Computed values

Formula; Space group; Case; lab value; Method; Remark; Result
SrGeTi2O6; P4mm; -; -; MACE-MPA-0 (machine-learned potential); doubtful: it relaxed to a cell whose proportions differ from the given one's by over 8%; "arithmetic mean of the Voigt and Reuss shear moduli 38.70 GPa; E_Hill 97.75 GPa; C11 205.4 GPa; C12 30.65 GPa; C13 38.58 GPa; C33 68.24 GPa"
InP; P63mc; at 10 GPa; InP (P63mc): band gap = 1.42 eV (nanostructure, 300 K, photoluminescence); GW (G₀W₀@PBEsol); -; calculated smallest direct gap 2.095 eV
RePdAs; P-62m, No. 189; -; -; DFT (PBE); -; atomic volume 15 Å³ per atom
NiAs2O6; P-31m, No. 162; -; -; DFT (PBEsol); -; atomic volume 10 Å³ per atom
HfWO5; I4mm; at 3 GPa; -; DFT (PBE); -; change in cell volume -2.306 %
Ga2AlN2P; P3m1, No. 156; (0001)-plane biaxial strain: +1.5%, cell clamped out of plane; -; optB88-vdW; -; density of electronic states g(E) within roughly 0.4 eV on either side of the Fermi level 0.064 states/eV per atom
Bi3V3N8; Pm, No. 6; -; -; DFT (PBE); -; "isotropic aggregate VS 1.885 km/s; Debye temperature (elastic) 244.3 K"
NbP; Fm-3m, No. 225; -; -; DFT (PBEsol); -; formation enthalpy -0.7 eV per atom
Co2ZnC; Fm-3m, No. 225; -; -; MACE-MPA-0 (machine-learned potential); -; minimum optical phonon frequency ω_min at the Γ point (imaginary modes negative) -386.3 cm-1
Cs2AgCuO2; C2/m; -; -; DFT (PBEsol); -; bulk modulus 22 GPa
ordered Ge0.625Si0.375; P3m1, No. 156; at 4 GPa; -; PET-MAD-S 1.6 (machine-learned potential); -; atomic volume 21 Å³ per atom
HfV2C2Si; P3m1, No. 156; -; -; MACE-MPA-0 (machine-learned potential); -; "arithmetic mean of the Voigt and Reuss shear moduli 78.90 GPa; E_Hill 206.2 GPa; C11 287.1 GPa; C12 113.6 GPa; C13 128.6 GPa; C33 282.4 GPa"
ordered In0.25Al0.75As; R3m, No. 160; biaxially strained by -1.6% in the (0001) plane; -; SevenNet-l3i5 (machine-learned potential); -; "total energy per atom referenced to zero strain 4.883 meV/atom; ⟨σ∥⟩ (tension positive) -1.969 GPa"
Y2InN3; P-3m1, No. 164; -; -; DFT (LDA); doubtful: it includes the strain energy of another functional's geometry; formation enthalpy -1.5 eV per atom
β-quartz GeO2; -; -; -; DFT (r2SCAN); doubtful; total energy with respect to the P63/mmc structure -59.40 meV/atom
Ga2BiBr; R3m; -; -; rev-vdW-DF2; -; "ρ_calc 5.317 g/cm³; average nearest-neighbour interatomic distance 2.673 Å; lattice parameter along the a axis 4.468 Å; lattice parameter c 23.21 Å; mean distance d_avg of the 3 nearest atoms from the Bi site 2.715 Å"
BiAsS3; -; two-dimensional (2D) nanosheet, in the BiSbS3 lattice; -; HSE06@PBE; -; ionization potential 6.4 eV
ordered Hf0.5Zr0.5O2; P-4m2, No. 115; -; -; DFT (PBE); -; minimum optical phonon frequency ω_min at the Γ point (imaginary modes negative) 69.82 cm-1
Sn3As2; Pn-3m, No. 224; -; -; HSE03; -; calculated band-gap energy 0.0 eV
ordered Mg0.4Cd0.4Hg0.2S; R3m, No. 160; uniaxial [0001] strain of -1.5%; -; DFT (PBEsol); -; "total energy per atom referenced to zero strain 1.144 meV/atom; uniaxial stress (+ tensile, − compressive) -0.974 GPa"
Co3Ni4Ag; P2/m, No. 10; -; -; SevenNet-0 (machine-learned potential); -; bulk modulus 186 GPa
WP2; Cmc21; -; volume = 14.64 Å³/atom (diffraction); PET-MAD-S 1.6 (machine-learned potential); -; atomic volume 15 Å³ per atom
Ga2AlNAs2; Imm2; -; -; DFT (PBE); -; atomic volume 19 Å³ per atom
Mg2CuO3; P-3m1; -; -; MACE-MPA-0 (machine-learned potential); -; minimum optical phonon frequency ω_min at the Γ point (imaginary modes negative) 43.29 cm-1
MnGe3SSe3; Pm, No. 6; -; -; rev-vdW-DF2; -; magnetic moment per atom 0.6 μB/atom
Au3Cd; Pm-3m, No. 221; -; -; DFT (r2SCAN); doubtful; mean magnitude of the group velocity on the Fermi surface 11.71 10⁵ m/s
Cs2HgF4; I4/mmm, No. 139; biaxially strained by +3% in the (001) plane; -; DFT (LDA); -; "total energy per atom referenced to zero strain 6.241 meV/atom; ⟨σ∥⟩ (tension positive) 1.524 GPa"
MnRuSn4; I422, No. 97; -; -; DFT (PBEsol); -; "density of electronic states g(E) within roughly 0.2 eV on either side of the Fermi level 0.532 states/eV per atom; degree of spin polarisation around EF -23.61 %; max. atomic spin moment ms 2.800 μB"
NbSe2F; P4/mmm, No. 123; -; -; DFT (PBE); -; "density of electronic states g(E) within roughly 0.2 eV on either side of the Fermi level 0.392 states/eV per atom; mean magnitude of the group velocity on the Fermi surface 5.621 10⁵ m/s"
KNa2Cl3; Immm; -; -; DFT (LDA); without LO-TO splitting; highest phonon wavenumber at q = 0 (without LO–TO splitting) 240 cm-1
GaN; P-6m2, No. 187; at 10 GPa; GaN (hexagonal, P63mc) at ambient pressure: band gap = 3.36 eV (300 K); DFT (LDA); -; calculated band-gap energy 0.0 eV
YIn2AlN4; I-4m2, No. 119; -; -; DFT (PBEsol); -; calculated smallest direct gap 0.226 eV